Calculated properties

NbO2 [I41/amd] by PBEsol -> ΔHf -2.65 eV atom⁻¹ [experiment: NbO2 (I41/a): formation enthalpy -794.24 kJ/mol]
V6As5P [P-62m], at p = 3 GPa by PBEsol -> atomic volume 14.1 Å³/atom
cinnabar (HgS) [P3221], -2.25% biaxial strain in the (10-10) plane, other dimensions held by PET-MAD-S 1.6+D3(BJ) (machine-learned potential) -> softest optical mode frequency at q = 0 (negative if unstable) 40.97 cm^-1
WMoN2 [Imm2], +2.4% uniaxial strain along [010] by PBE -> atomic volume 10.4 Å³/atom
InGa3Al2P6 [P-4m2] by PBEsol -> softest optical mode frequency at q = 0 (negative if unstable) 59.55 cm^-1, mean high-frequency relative permittivity 10.02, polarization-averaged long-wavelength refractive index 3.165
Mn3Zn2Tl [P4/mmm] by PET-OMat-S (machine-learned potential) -> VRH shear modulus G 26.99 GPa, Hill-averaged Young's modulus 70.86 GPa, elastic stiffness coefficient c11 72.46 GPa, elastic stiffness coefficient c12 57.37 GPa, elastic stiffness coefficient c13 56.20 GPa, elastic stiffness coefficient c33 85.58 GPa
Ba2ZrTiO6 [P4/mmm], uniaxial strain ∥ [110]: -1.5% by MACE-MPA-0 (machine-learned potential) -> strain energy Es 2.380 meV/atom, uniaxial stress (tension positive) -3.575 GPa
Ni4AgCuSn2 [Pm] by PBE -> density of states N(E) averaged over approximately EF ± 0.2 eV 0.657 states/eV per atom
InGaPAs [R3m], -2% equibiaxial strain in (0001) by HSE06@PBE -> theoretical minimum direct energy gap 0.904 eV
Pt3Cd3Ga2 [Pmm2] by SevenNet-l3i5 (machine-learned potential) -> bulk elastic modulus 88 GPa
Li2TlIn [F-43m] by PBE -> atomic volume 21.6 Å³/atom
cubic perovskite BaZrO3 by PBEsol -> theoretical minimum direct energy gap 3.360 eV [experiment: smallest direct gap 5.3 eV (cubic perovskite, Γ-Γ)]
Co3PtSi4 [R3] by PBEsol -> lattice constant a 6.350 Å, c-axis lattice parameter 7.883 Å, ρ 8.764 g/cm^3, mean nearest-neighbour (NN) spacing 2.342 Å
VW7N8 [P3m1], -0.75% uniaxial strain along [0001] by PBEsol -> atomic volume 9.8 Å³/atom
Mo2SeTe3, two-dimensional crystal, uniaxial strain of +1% in the sheet plane, transverse to the shortest primitive vector by PBEsol -> in-plane lateral strain -0.196 %
rutile MgF2 [P42/mnm], +1.6% equibiaxial strain in (001) by HSE06@PBE -> theoretical band gap 9.00 eV [experiment: unstrained MgF2 (P42/mnm): band gap 12.4 eV (reflectance)]